DFT results

| Formula | Space group | System | Functional | Remark | Result | observed |
|---|---|---|---|---|---|---|
| CaBaC2O6 | P2_1/m | (010)-oriented surface, 7.8 Å film | MACE-MPA-0 (machine-learned potential) | - | surface formation energy 0.85 J/m2 | - |
| BiSn2Ga2 | I4/mmm | (101)-oriented surface, 3.8 Å film | PBEsol | - | DOS within ~0.2 eV of E_F 0.649 states/eV per atom | - |
| rocksalt yttrium nitride | - | platinum at the yttrium position (Pt_Y), 1 in 16 | MACE-MPA-0+D3(BJ) (machine-learned potential) | - | substitution energy E_sub 6.64 eV | - |
| Pt2Ni3Cu5 | P-6m2 | - | SevenNet-0 (machine-learned potential) | - | G_VRH 43.49 GPa; VRH Young's modulus 120.6 GPa; C11 255.0 GPa; C12 176.3 GPa; C13 122.8 GPa; C33 242.5 GPa | - |
| NiPd3Fe2 | - | film with its surfaces parallel to the (100) planes, about 12 Å thick ({112} on the underlying tetragonal axes), with Mn for the outermost Fe | PBEsol | - | work function φ 4.34 eV | - |
| AlGaTeS | P3m1 | antimony at the tellurium position (Sb_Te), 1 in 9 | BEEF-vdW | - | substitution energy E_sub 1.17 eV | - |
| Pt5CoSc3La6 | Pm | middle pair | PBEsol | - | DOS within ~0.4 eV of E_F 0.991 states/eV per atom; binding energy E_b of the defect pair (negative for attraction) -0.047 eV | - |
| Ag2RuSc3 | P4/mmm | neutral scandium-site vacancy (V_Sc) (14-fold site), 24-atom cell | WC | - | DOS within ~0.4 eV of E_F 0.643 states/eV per atom | - |
| Al2Cs2P2O9 | P-1 | neutral aluminum-site vacancy (V_Al), 45-atom cell | MS0 | - | net μ_spin per cell 3 μ_B; largest on-site spin moment 0.734 μ_B | - |
| MnSrSi | - | film with its surfaces parallel to the (100) planes, about 10 Å thick (on the ordered crystal's own axes), with La for the outermost Sr | r2SCAN | - | calculated band gap 0.00 eV | - |
| Sc4ZnC2Bi | P-6m2 | (11-20)-oriented surface, 8.4 Å film | r2SCAN | - | ⟨d_NN⟩ 2.322 Å; height difference between the highest and lowest nuclei in the film 7.028 Å; smallest interatomic separation 2.133 Å | - |
| Pb4SrSe5 | Immm | (010)-oriented surface, 6.1 Å film | HSEsol | - | calculated smallest direct gap 1.758 eV | - |
| silver(II) sulfate | I-4 | - | HSE06 | doubtful: it includes the strain energy of another functional's geometry | enthalpy of formation -0.83 eV atom⁻¹ | - |
| lithium peroxide | P-6m2 | - | optB88-vdW | - | V/N 8.3 Å^3/atom | LiO (P63/mmc): volume = 8.37 Å³/atom (diffraction) |
| gadolinium tritelluride | Cmcm | - | rVV10 | - | compression modulus 42 GPa | - |
| Ga2InP2Sb | Cm | neutral indium-on-gallium antisite defect (In_Ga) (next to 2 P and 2 Sb), 36-atom cell | HSE06 | - | calculated widest gap in the density of states around E_F 1.127 eV; calculated HOMO-LUMO gap 1.127 eV | - |
| BiAlNi2Ti2 | I-42d | (110)-oriented surface, 10.3 Å film | r2SCAN | - | electron affinity χ 3.96 eV | - |
| OsCrKO6 | P312 | (11-20)-oriented surface, 5.1 Å film | LDA | not the ground state | total magnetic moment per atom 0.11 μB/atom | - |
| HfSeH2 | R3m | antimony at the selenium position (Sb_Se), 1 in 16 | HSE06 | doubtful: it includes the strain energy of another functional's geometry | substitution energy E_sub 2.89 eV | - |
| NiPtIr2La6 | R3 | - | HISS | - | DOS within ~0.4 eV of E_F 0.601 states/eV per atom | - |
| Ga3CoSc3Ge2 | P31m | aluminum at the germanium position (Al_Ge), 1 in 6 | r2SCAN-L | - | DOS within ~0.4 eV of E_F 0.322 states/eV per atom | - |
| TiZrMgO5 | Cmc2_1 | scandium at the titanium position (Sc_Ti), 1 in 6 | GW (G0W0@HSE06) | - | calculated widest gap in the density of states around E_F 3.105 eV; calculated HOMO-LUMO gap 2.857 eV | - |
| IrCs2ClBr5 | I4mm | (100)-oriented surface, 7.4 Å film | BEEF-vdW | - | total magnetic moment per atom 0.11 μB/atom | - |
| RuTiSr4O8 | Cmmm | - | HSE06 | - | largest on-site spin moment 1.509 μ_B | - |
| Pt3TiTa4 | Cmmm | - | MACE-MPA-0 (machine-learned potential) | doubtful: it relaxed to a cell whose proportions differ from the given one's by over 8% | compression modulus 231 GPa | - |
| GaInAsSb | P3m1 | lead at the indium position (Pb_In), 1 in 9 | HSE06 | doubtful: it includes the strain energy of another functional's geometry | substitution energy E_sub 1.42 eV | - |
| Ga3InTe3Se | P3m1 | mercury at the gallium position (Hg_Ga) (site 1 of 3), 1 in 12 | HSE06+D3(BJ) | doubtful: it includes the strain energy of another functional's geometry | substitution energy E_sub 1.20 eV | - |
| CSi7 | C2/m | - | PBEsol | - | DOS within ~0.4 eV of E_F 0.423 states/eV per atom | - |
| TiTaCN | R3m | (11-20) surface, 6.1 Å film | r2SCAN | - | surface formation energy 3.17 J/m2 | - |
| Tl5LaTe4 | C2/m | (010)-oriented surface, 9.2 Å film | HSE06 | - | ionization energy 4.67 eV | - |
| silica | Pnnm | - | DD-RSH-CAM | - | calculated widest gap in the density of states around E_F 11.10 eV; calculated HOMO-LUMO gap 11.10 eV | SiO2 (amorphous, fused silica): band gap = 9.0 eV (298 K) |
| Hf2CrMn3 | R-3m | - | TM | doubtful | total magnetic moment per atom 0.41 μB/atom | - |